{"formula": "Mg3SSe2", "sg": "Imm2, No. 44", "xc": "GLLB-SC", "electron effective mass [mₑ]": 0.26}
{"formula": "LuTlSSe", "sg": "R3m", "xc": "PBE", "remark": "doubtful", "formation enthalpy [eV per atom]": -1.4}
{"formula": "InGa3N4", "sg": "Amm2, No. 38", "xc": "PET-OMat-S (machine-learned potential)", "formation enthalpy [eV per atom]": -0.3}
{"formula": "Mo4GaSe8", "sg": "F-43m, No. 216", "xc": "PBE", "largest on-site spin moment [Bohr magnetons]": 0.000}
{"formula": "MoVSe4", "sg": "P-6m2, No. 187", "case": "(0001)-plane biaxial strain: -2.25%, cell clamped out of plane", "xc": "LDA", "total magnetic moment per atom [μ_B/atom]": 0.1}
{"formula": "MgSiNSb", "sg": "P3m1, No. 156", "case": "-2% [0001] uniaxial strain", "xc": "revPBE", "strain-induced change in total energy [meV atom⁻¹]": 2.657, "uniaxial stress (tension positive) [GPa]": -2.086}
{"formula": "CdZnSeTe", "sg": "Pmm2, No. 25", "xc": "LDA", "formation enthalpy [eV per atom]": -0.3}
{"formula": "CuGeAs", "sg": "F-43m, No. 216", "xc": "PBE", "electronic density of states near the Fermi level (within about 0.2 eV) [states/eV per atom]": 0.240, "⟨v_F⟩ [10⁵ m/s]": 5.135, "polycrystalline shear modulus in the Voigt-Reuss-Hill approximation [GPa]": 18.98, "Hill Young's modulus E_H [GPa]": 52.87, "elastic stiffness c11 [GPa]": 121.1, "elastic stiffness c12 [GPa]": 63.08}
{"formula": "delta-WN", "sg": "P-6m2, No. 187", "case": "(0001)-plane biaxial strain: +2.4%, cell clamped out of plane", "xc": "optB88-vdW", "electronic density of states near the Fermi level (within about 0.2 eV) [states/eV per atom]": 0.548, "⟨v_F⟩ [10⁵ m/s]": 6.607, "strain-induced change in total energy [meV atom⁻¹]": 28.21, "average in-plane stress (σ_xx + σ_yy)/2 (tensile > 0) [GPa]": 17.33}
{"formula": "BaTaO3", "sg": "Pm-3m, No. 221", "case": "+3% equibiaxial strain in (111)", "xc": "PBEsol", "theoretical band gap [eV]": 0.0}
{"formula": "MgCd2SnO4", "sg": "Amm2, No. 38", "xc": "MACE-MPA-0 (machine-learned potential)", "formation enthalpy [eV per atom]": -1.5}
{"formula": "GaB5N4Sb2", "sg": "Amm2, No. 38", "xc": "SevenNet-l3i5 (machine-learned potential)", "remark": "doubtful: it includes the strain energy of another functional's geometry", "formation enthalpy [eV per atom]": 0.0}
{"formula": "PdNi3Ge4", "sg": "Pm, No. 6", "case": "-2.25% [001] uniaxial strain", "xc": "WC", "theoretical band gap [eV]": 0.0}
{"formula": "RuCu2Al6", "sg": "I4/mmm, No. 139", "xc": "vdW-DF-cx", "electronic density of states near the Fermi level (within about 0.2 eV) [states/eV per atom]": 0.434}
{"formula": "bcc Al", "xc": "PBE", "theoretical density [g/cc]": 2.654, "mean distance to the closest neighbouring atom [Å]": 2.799, "a-axis length [Å]": 3.232, "closest interatomic contact involving aluminum [Å]": 2.799, "experimental value": "Al (fcc, Fm-3m): density 2.7 g/cm³"}
{"formula": "wurtzite SiC", "xc": "Vashishta (force field)", "remark": "without LO-TO splitting", "ω_max(Γ) [cm-1]": 1009, "experimental value": "SiC (3-layer polytype, F-43m): highest zone-centre phonon 795 cm⁻¹ (Raman)"}